DFT results

We ran PET-MAD-S 1.6 (machine-learned potential) on monoclinic ordered Mg0.8Cd0.2O in C2/m and found that its volume is 10 Å³/atom.
We ran HSE06 on monoclinic In2 S1 Se2 in Cm and found that its calculated band gap is 1.8 eV.
When tetragonal ordered TiPtSn0.25Si0.75 in I-42m is calculated with PBEsol, the hole mass (harmonic mean over directions) is 0.744 m_e, the shear modulus (Hill average) is 70.92 GPa, the Young's modulus (Hill average) is 186.9 GPa, the elastic constant C11 is 237.6 GPa and the elastic constant C12 is 136.5 GPa.
We ran PET-OMAD-S (machine-learned potential) on Ti4Pt4In2BiSb in I-4 (+4.5% uniaxial strain along [110]) and found that its energy relative to the unstrained cell is 18.74 meV/atom and its uniaxial stress, positive in tension is 6.612 GPa.
We ran WC on cubic Ni1 Si1 Ta1 in F-43m (under 10 GPa) and found that its calculated band gap is 0.0 eV.
When tetragonal N1 Pd1 Sr2 Zn1 in P4/mmm is calculated with r2SCAN, the resistivity from phonons at 300 K (in the basal plane) is 44.17 μΩ cm, the resistivity from phonons at 300 K (along c) is 30.24 μΩ cm, the electron-phonon coupling constant λ is 0.593 and the electrons' mean free path at 300 K is 6.209 nm.
When tetragonal Ga1 Rh2 V1 in P4/mmm is calculated with PBEsol, the energy of formation is -0.6 eV/atom.
We ran PBEsol on SbPO4 in Cmcm and found that its volume is 13 Å³/atom.
We ran PET-OMAD-S (machine-learned potential) on NbCo2Cu in Fm-3m (-0.75% biaxial strain in the (001) plane) and found that its lowest optical phonon at the zone centre (negative if imaginary) is 192.3 cm⁻¹.
When trigonal ordered In0.5Ga0.5Se in P3m1 is calculated with r2SCAN+D3(BJ), the volume is 27 Å³/atom.
We ran r2SCAN on Sr2CaCo3Si6 in C2/m and found that its elastic Debye temperature is 468.7 K.
We ran PET-OMat-S (machine-learned potential) on rhombohedral Br6 Hf1 Mn1 in R-3 and found that its elastic constant C44 is 16.82 GPa, its highest zone-centre vibration of the computed cell is 213.3 cm⁻¹, its Poisson's ratio (Hill average) is 0.183, its longitudinal speed of sound in a polycrystal is 2.757 km/s, its transverse speed of sound in a polycrystal is 1.718 km/s and its elastic Debye temperature is 181.2 K.
When hexagonal Co1 Mo1 N2 in P6_3/mmc is calculated with r2SCAN (remark: doubtful), the energy of formation is -0.3 eV/atom.
When orthorhombic C1 Si1 in Imm2 (+1.6% (100) biaxial strain) is calculated with r2SCAN, the volume is 11 Å³/atom. In the lab, unstrained C1 Si1 (R3m) shows a volume of 10.33 Å³/atom (diffraction).
When monoclinic Cu2 Ge1 Hg1 S2 Se2 in C2 is calculated with r2SCAN+rVV10, the energy of formation is -0.4 eV/atom.
We ran CHGNet 0.3.0+D3(BJ) (machine-learned potential) on monoclinic K1 Rb1 Sn1 Zn1 in P2_1/m (+2.4% (001) biaxial strain) (remark: doubtful: it relaxed to a cell whose proportions differ from the given one's by over 8%) and found that its energy relative to the unstrained cell is 0.774 meV/atom and its mean in-plane stress, positive in tension is 0.125 GPa.